First-principles data

ordered NaTa0.5Nb0.5O3 [R-3], -2% uniaxial strain parallel to [0001] by PBE -> strain energy 3.447 meV/atom, σ (uniaxial, tension positive) -4.224 GPa
ordered Cd0.5Zn0.5S0.5Se0.5 [P3m1], (0001) in-plane biaxial strain of +1.2% by SevenNet-0 (machine-learned potential) -> lowest Γ-point phonon frequency excluding acoustic modes (imaginary reported as negative) 47.58 cm⁻¹
ZnGaAlO4 [R3m], [11-20], [1-100] shear strain component = +1.12% by PBEsol -> average nearest-neighbor distance 1.923 Å, shortest Ga nearest-neighbour distance 1.804 Å, maximum distance from Ga to its first-shell neighbors 2.051 Å
Sc2GeSiO7 [Cm] by PBEsol (remark: doubtful) -> unit cell dimension a 6.412 Å
ordered In0.4Ga0.2Al0.4P [R3m], +1.2% uniaxial strain parallel to [1-100] by SevenNet-l3i5 (machine-learned potential) -> strain energy 0.970 meV/atom, σ (uniaxial, tension positive) 1.142 GPa
CdSnO2 [P4mm], same cell size and shape as MgSnO2 by LDA (remark: doubtful) -> hole effective mass mh* harmonically averaged over directions 1.069 m₀
LaScO3 [I4/mcm] by PBE -> calculated bandgap energy 3.29 eV [observed: LaScO3 (Pnma): band gap 6.0 eV (onset of optical conductivity)]
zincblende AlAs, +3% uniaxial strain parallel to [001] by PBE+D3(BJ) -> V/N 23.0 Å^3/atom [observed: unstrained AlAs (F-43m): volume 22.67 Å³/atom (diffraction)]
ordered Ba0.5Sr0.5NbO3 [P4/mmm], (001) in-plane biaxial strain of -1.5% by PBEsol -> V/N 13.0 Å^3/atom
rock-salt ScN [Fm-3m], on the lattice of HfN by PBE -> average nearest-neighbor distance 2.274 Å, mean Sc-site bond distance (CN = 6) 2.274 Å
ordered Ga0.8Al0.2As [Imm2], -2.25% uniaxial strain parallel to [100] by PBEsol -> calculated lowest direct bandgap 0.600 eV [observed: Ga0.8Al0.2As (alloy, F-43m): band gap 1.76 eV (film, low temperature, -400 mV bias, photocurrent onset)]
GaAs [F-43m], same cell size and shape as GaP by SCAN -> hole effective mass mh* harmonically averaged over directions 0.150 m₀ [observed: unstrained GaAs (zinc blende, F-43m): hole mass 0.5 m_e]
zinc-blende HgSe [F-43m], +1.2% biaxial strain in the (111) plane by PBE -> strain energy 2.033 meV/atom, mean in-plane stress σ∥ (positive = tensile) 0.888 GPa
InPN2 [P3m1], same cell size and shape as InBN2 by PBE -> DOS near EF (about ±0.2 eV) 0.433 states/eV per atom, mean carrier speed at the Fermi energy 3.210 10⁵ m/s
ordered Hf0.5Zr0.25Ti0.25N [Cmmm] by PBE -> V/N 11.4 Å^3/atom
B3N2As [C2/m] by GFN1-xTB (tight binding) -> lowest Γ-point phonon frequency excluding acoustic modes (imaginary reported as negative) 129.1 cm⁻¹
fcc Ni by PBEsol -> Debye characteristic temperature from elastic data 507.9 K [observed: Debye temperature 390 K (fcc)]
Ag3SBr [R32] by r2SCAN -> V/N 22.9 Å^3/atom
Pb3PtS8 [R-3m] by PBE -> calculated bandgap energy 0.26 eV
Al3As2Sb [I-4m2], -2% biaxial strain in the (001) plane by PBE -> strain energy 6.346 meV/atom, mean in-plane stress σ∥ (positive = tensile) -2.034 GPa
YSc2AlN4 [C2] by PET-OMat-S (machine-learned potential) -> E_f -1.60 eV per atom
TiNbN2 [P-6m2], +1% uniaxial strain parallel to [0001] by PBEsol -> V/N 9.9 Å^3/atom
Ta5WC6 [Cmmm], -1.5% uniaxial strain parallel to [001] by PBE -> DOS near EF (about ±0.4 eV) 0.344 states/eV per atom, σ (uniaxial, tension positive) -12.58 GPa
InGa2As3 [P3m1], +1.6% biaxial strain in the (10-10) plane by vdW-DF-C09 -> V/N 25.7 Å^3/atom
ordered In0.5Al0.5P0.5As0.5 [R3m] by GFN1-xTB (tight binding) (remark: without LO-TO splitting) -> top zone-centre optical mode 386 cm⁻¹
Al3NP2 [P3m1] by r2SCAN -> Debye characteristic temperature from elastic data 599.2 K
Nb2Se5 [I4/mmm] by PBEsol -> V/N 39.0 Å^3/atom
ordered Sc0.6Ga0.2Al0.2N [I4mm], (001) in-plane biaxial strain of +1.5% by r2SCAN -> electron effective mass 0.30 m₀
HfMo3N4 [P-3m1], -4.5% biaxial strain in (0001), no Poisson relaxation by r2SCAN -> average nearest-neighbor distance 2.131 Å, shortest N nearest-neighbour distance 2.117 Å, maximum distance from N to its first-shell neighbors 2.202 Å
ScAlP2 [P3m1] by PBE -> V/N 23.5 Å^3/atom
AuAlTeSe [P4/nmm] by MACE-MPA-0 (machine-learned potential) -> G_Hill 14.40 GPa, modulus of elasticity (Hill average) 38.88 GPa
HfZr2GeO8 [Amm2] by HSE06 -> calculated lowest direct bandgap 4.237 eV